Computed values

HSE06+D3(BJ) gives AsOF (Pna21) a calculated VBM–CBM gap of 5.44 eV.
optB88-vdW predicts that rhombohedral Cu2Ge2STe3 (R3m) has a calculated VBM–CBM gap of 0.00 eV.
rVV10 predicts that rhombohedral ZrSe2 (zirconium diselenide) (R3m) has a calculated VBM–CBM gap of 0.00 eV. When ZrSe2 (P-3m1) is measured, the band gap is 1.2 eV.
HSE06 predicts that monoclinic Hg3SSeTe (Cm) (constrained to the Cd3SSeTe lattice) has a calculated VBM–CBM gap of 0.00 eV.
HSEsol gives rhombohedral InCu2Mg4 (R-3m) a calculated VBM–CBM gap of 0.00 eV.
LDA gives hexagonal TiSe (titanium monoselenide) (P6_3/mmc) (uniaxial strain ∥ [0001]: +1%) a calculated VBM–CBM gap of 0.00 eV.
r2SCAN gives Cd2Zn3S2Te3 (R3m) (+0.8% biaxial strain in the (0001) plane) a calculated VBM–CBM gap of 0.56 eV.
HSE06 gives SrCrF6 (P312) (on the lattice of SrMoF6) a calculated VBM–CBM gap of 3.21 eV.
DD-RSH-CAM predicts that monoclinic NaC2O2 (C2/m) has a calculated VBM–CBM gap of 5.37 eV.
HSE06 predicts that orthorhombic ZnPtCa2 (Amm2) has a calculated VBM–CBM gap of 0.00 eV.
optB88-vdW predicts that tetragonal ZnCdTl2F6 (P4/mmm) ((001)-plane biaxial strain: +1.2%) has a calculated VBM–CBM gap of 3.85 eV.
r2SCAN gives triclinic Ag2B2Se3S (P1) a calculated VBM–CBM gap of 1.63 eV.
HSE06 gives orthorhombic MgB2C2 (Pnnm) a calculated VBM–CBM gap of 2.27 eV.
SCAN0 predicts that Tl3VSe2S2 (Fmm2) has a calculated VBM–CBM gap of 3.20 eV.
PBEsol gives tetragonal Ru2Mo3W3 (P-4m2) a calculated VBM–CBM gap of 0.00 eV.
r2SCAN+D3(BJ) predicts that trigonal V2ZrSrO8 (P-3m1) has a calculated VBM–CBM gap of 3.45 eV.
WC gives LaNiSi (I41md) a calculated VBM–CBM gap of 0.00 eV. Experiment gives it a band gap of 0 eV (a metal, no gap).
r2SCAN gives CrB-type nickel monoboride (applied [010]–[100] shear of +1.5%) a calculated VBM–CBM gap of 0.00 eV. Measurements on unstrained NiB (Cmcm) find a band gap of 0 eV (metallic, no gap).
LDA predicts that tetragonal Ag3GeS4 (I-42m) has a calculated VBM–CBM gap of 0.00 eV.
HSE06 gives hexagonal Pt3Sb (P6_3/mmc) (constrained to the Rh3Sb lattice) a calculated VBM–CBM gap of 0.00 eV.
optB88-vdW predicts that wurtzite mercury selenide (P6_3mc) has a calculated VBM–CBM gap of 0.00 eV. In the lab, HgSe (F-43m) shows a band gap of 0.0 eV (zero-gap material).
HISS predicts that tetragonal ZnLaSi (I4_1md) has a calculated VBM–CBM gap of 0.00 eV.
LDA predicts that orthorhombic HfSr2S4 (Pbam) (uniaxial strain ∥ [010]: +0.5%) has a calculated VBM–CBM gap of 1.32 eV.
HSE06 gives rocksaline MoMgN2 ((11-20)-plane biaxial strain: +0.8%) a calculated VBM–CBM gap of 1.29 eV.